AlGa$_{5}$N$_{6}$ (space group Cm) | DFT-PBEsol | volume: 11.2 Å3/atom
PdCo$_{5}$Fe$_{4}$ (space group Cmmm) | DFT-PBEsol | volume: 11.5 Å3/atom
honeycomb IrNa$_{2}$O$_{3}$, -3% biaxial strain in the (001) plane | SevenNet-0 (machine-learned potential) | volume: 11.4 Å3/atom
MgS (space group P63mc) | SevenNet-0 (machine-learned potential) | volume: 23.1 Å3/atom [experiment: MgS (Fm-3m): volume = 17.61 Å³/atom (diffraction)]